| compound | symmetry | case | functional | remark | result | experimental value |
|---|---|---|---|---|---|---|
| Cs3GeSb3 | Cm | - | r²SCAN | - | ΔHf -0.47 eV atom⁻¹ | - |
| α-O | C2/m | -4.5% biaxial strain in the (100) plane, other dimensions held | LDA | doubtful: the cells may differ in a second way, such as a distortion that only some of them made, so their differences needn't come from the stated change | electron effective mass m* 2.65 m₀ | - |
| MnGe | P213 | +1.5% uniaxial strain along [001] | PBEsol+DMFT | - | theoretical electronic band gap 0.00 eV | unstrained MnGe (P213): band gap 0 eV (a metal, no gap) |
| HfCr3Al2C2 | P3m1 | - | PBEsol+DMFT | - | largest long-lived d-shell local moment in the paramagnetic state 0.537 μB; largest instantaneous d-shell magnetic moment 1.994 μB; quasiparticle mass renormalisation 1.391 | - |
| Mn5Fe4Rh | P4/mmm | - | WC | - | net spin moment 1.60 Bohr magnetons per atom | - |
| wadsleyite (Mg2SiO4) | Imma | +3.6% biaxial strain in the (001) plane, other dimensions held | M06-2X | - | theoretical electronic band gap 9.32 eV | unstrained Mg2SiO4 (forsterite, Pnma): band gap 8.8 eV |
| CdHg2S2Se | R3m | -2.25% biaxial strain in the (0001) plane | HSE12s | - | theoretical minimum direct band gap 0.717 eV | - |
| Ba3As2S8 | P-3m1 | +1.5% biaxial strain in the (0001) plane, other dimensions held | HSE06 | - | absorption edge at α = 10 μm⁻¹ 3.981 eV; reflectance at 589 nm 15.78 %; 589 nm refractive index 2.318; imaginary refractive index (589 nm) 0.000; 193 nm refractive index 2.863; imaginary refractive index (193 nm) 1.290 | - |
| WIr5 | Amm2 | -1.2% biaxial strain in the (100) plane | PET-MAD-S 1.6 (machine-learned potential) | - | atomic volume 14.3 Å3/atom | - |
| Mn4Fe5Si3 | Imm2 | - | SevenNet-0 (machine-learned potential) | without LO-TO splitting | highest optical phonon frequency at Γ 346 cm^-1 | - |
| Ti4NbN4 | I4/m | - | LDA | - | theoretical electronic band gap 0.00 eV | - |
| ScSeCl | Pmmn | - | LDA | doubtful | directional harmonic mean hole mass ⟨1/mh*⟩⁻¹ 0.470 m₀ | - |
| barium silicofluoride | R-3 | - | sX-LDA | - | theoretical minimum direct band gap 10.27 eV; directional harmonic mean hole mass ⟨1/mh*⟩⁻¹ 3.024 m₀; median optical transition energy E_med 19.79 eV | - |
| CoPt3Ni3 | Imm2 | on the lattice of CoAu3Ni3 | HISS | - | net spin moment 0.88 Bohr magnetons per atom | - |
| YGe3O6H3 | R3m | - | GGA-PBEsol | - | electron effective mass m* 0.78 m₀ | - |
| MoCu3Al6 | P3m1 | - | r²SCAN | - | electronic density of states near the Fermi level (within about 0.2 eV) 0.329 states/eV per atom | - |
| ScWO4 | I41/a | - | GGA-PBEsol | - | atomic volume 10.7 Å3/atom | - |
| RbInBiH | P3m1 | on the lattice of CsInBiH | rev-vdW-DF2 | - | bulk modulus K 14 GPa | - |
| PbFeC2O6 | R-3m | - | SevenNet-l3i5 (machine-learned potential) | - | atomic volume 12.4 Å3/atom | - |
| C16H30Si2 | P-1 | at 0.5 GPa | LDA | - | theoretical minimum direct band gap 3.718 eV | - |
| Pb2HfSnO6 | P4/mmm | - | r²SCAN | - | electron effective mass m* 0.30 m₀ | - |
| HfW2Sn | P21/m | - | GGA-PBEsol | - | theoretical electronic band gap 0.00 eV | - |
| Ag2CuAl5 | Cmmm | -0.75% biaxial strain in the (010) plane | r²SCAN | - | maximum distance from Al to its first-shell neighbors 2.876 angstrom; perpendicular strain ε⊥ along the (010) normal 0.503 % | - |
| Sc3UCo6Ge2 | P3m1 | +2% biaxial strain in the (0001) plane | PET-OMat-S (machine-learned potential) | - | atomic volume 14.7 Å3/atom | - |